As measured, TiSi2 (Fddd) has a volume of 14.14 Å³/atom (diffraction).
Q: What does PBE give for C54 TiSi2 (Fddd)?
A: The volume per atom is 14.2 A^3/atom.

Q: What does r2SCAN+D3(BJ)-ATM give for a Sb_Te center in PtSTe (P-3m1) (1 in every 8 substituted)?
A: The substitutional energy is 0.11 eV.

Task: estimate the AM05 result for YScInN3 (P3m1).
Answer: computed largest eigenvalue gap in the neighborhood of the Fermi level 1.082 eV and computed highest occupied to lowest unoccupied eigenvalue gap 1.082 eV

Task: estimate the PBEsol result for the (100) surface of CePd2Ga2 (P4/nmm) (4.2 Å film) (remark: doubtful).
Answer: near-Fermi-level density of states (DOS, window half-width ≈ 0.2 eV) 2.504 states/eV per atom

In experiments on bulk HgSe (F-43m), the band gap is 0.0 eV (zero-gap material).
Task: estimate the HSE06 result for a zincblende HgSe(110) slab (film thickness 4.4 Å).
Answer: computed bandgap 1.89 eV

Task: estimate the PBEsol result for In2AsN (P4/mmm).
Answer: theoretical density 7.372 g cm⁻³, mean nearest-neighbor separation 2.614 Å, mean interatomic distance between nitrogen and its 6 nearest neighbouring atoms 2.618 Å and mean interatomic distance between arsenic and its 6 nearest neighbouring atoms 2.618 Å

Task: estimate the r²SCAN result for a GaNbO4(100) slab (C2/m) (film thickness 11.9 Å) (remark: doubtful: it includes the strain energy of another functional's geometry).
Answer: specific surface energy 1.34 J/m²

Task: estimate the PBEsol result for a VTaNbC3(010) slab (Imm2) (film thickness 6.6 Å).
Answer: specific surface energy 1.64 J/m²

Q: What does rev-vdW-DF2 give for a WC-type NbN(11-20) slab (film thickness 8.8 Å) (remark: doubtful: it includes the strain energy of another functional's geometry)?
A: The specific surface energy is 3.33 J/m².

Measurements on LiCl (rock-salt, Fm-3m) find a band gap of 9.5 eV (approximate).
Q: What does HSE06 give for LiCl (P63mc)?
A: The computed largest eigenvalue gap in the neighborhood of the Fermi level is 7.274 eV and the computed highest occupied to lowest unoccupied eigenvalue gap is 7.274 eV.

Q: What does PBEsol give for K2PdH4 (I4/mmm)?
A: The volume per atom is 17.9 A^3/atom.

Task: estimate the SCAN result for the (110) surface of Ti2RuAl (P4/mmm) (8.8 Å film) (remark: doubtful: it includes the strain energy of another functional's geometry).
Answer: specific surface energy 1.98 J/m²

Measurements on bulk NbSiAs (P4/nmm) find a band gap of 0 eV (a metal, no gap).
Q: What does PBEsol give for a NbSiAs(100) slab (P4/nmm) (film thickness 8.7 Å)?
A: The computed bandgap is 0.00 eV.

Task: estimate the PBEsol result for Mg4SSeTe2 (Pmm2).
Answer: theoretical density 3.374 g cm⁻³, mean nearest-neighbor separation 2.581 Å, a-axis lattice constant 4.336 Å, b-axis length 8.685 Å, cell parameter along the c axis 6.057 Å and mean interatomic distance between magnesium and its 4 nearest neighbouring atoms 2.651 Å

Q: What does LDA give for a MgPb(110) slab (P4/mmm) (film thickness 13.1 Å)?
A: The near-Fermi-level density of states (DOS, window half-width ≈ 0.2 eV) is 0.438 states/eV per atom.

Q: What does PET-OMat-S (machine-learned potential) give for a neutral Ga vacancy in zinc-blende GaAs (F-43m) (32-atom cell, Ga-rich)?
A: The E_form is 2.95 eV.